cubic Li2ZnSi (F-43m, cubic) by PET-OMat-S (machine-learned potential) => cell volume per atom 13.8 Å³ per atom; vs experimental value: Li2ZnSi (P-3m1): volume = 16.06 Å³/atom (diffraction)
tetragonal MnW5Si2 (P-4m2, tetragonal) by RPA@PBEsol (remark: doubtful: it includes the strain energy of another functional's geometry) => formation energy from the elements -0.02 eV atom⁻¹
tetragonal copper gallium diselenide (CuGaSe2) (P-4m2, tetragonal) by DFT-PBEsol => cell volume per atom 21.5 Å³ per atom; vs experimental value: CuGaSe2 (I-42d): volume = 21.76 Å³/atom (293 K, diffraction)
trigonal Rb2PdC2 (P-3m1, trigonal) by DFT-HSE06 => ρ 3.722 g/cm^3, avg. NN distance rNN 2.176 Å, a-axis lattice constant 5.421 Å, lattice parameter c 5.282 Å, average nearest-neighbor distance at the 12-coordinate Rb site 3.534 Å; vs experimental value: a = 5.36 Å (295 K, synchrotron powder diffraction)
Cs2SnTeO6 (R3) by DFT-HSE06 => calculated min. direct gap 4.277 eV
hexagonal titanium monosilicide (TiSi) (P63/mmc, hexagonal) by TM => calculated energy band gap 0.00 eV; vs experimental value: TiSi (Pnma): band gap = 0 eV (metallic, no gap)
K2NaLiTe2 (P-4m2) by mTASK (remark: doubtful) => directionally averaged hole effective mass (harmonic mean) 1.159 m_0
cubic Mo6RuNi (Pm-3, cubic) by DFT-r2SCAN => density of states N(E) averaged over approximately EF ± 0.2 eV 1.193 states/eV per atom
LaIrGe3 (I4mm) by DFT-HSE06 (remark: without LO-TO splitting) => highest phonon wavenumber at q = 0 (without LO–TO splitting) 259 cm⁻¹
tetragonal Zr5Cd (P4/mmm, tetragonal) by PET-MAD-S 1.6 (machine-learned potential) (remark: without LO-TO splitting) => highest phonon wavenumber at q = 0 (without LO–TO splitting) 155 cm⁻¹
rock-salt gallium nitride (Fm-3m, cubic), [001] axis strained uniaxially by -1% by PET-OMAD-S (machine-learned potential) => cell volume per atom 9.4 Å³ per atom; vs experimental value: unstrained GaN (P63mc): volume = 11.52 Å³/atom (diffraction)
Mg5STe4 (R3m) by DFT-HSE06 => softest optical mode frequency at q = 0 (negative if unstable) 28.63 cm⁻¹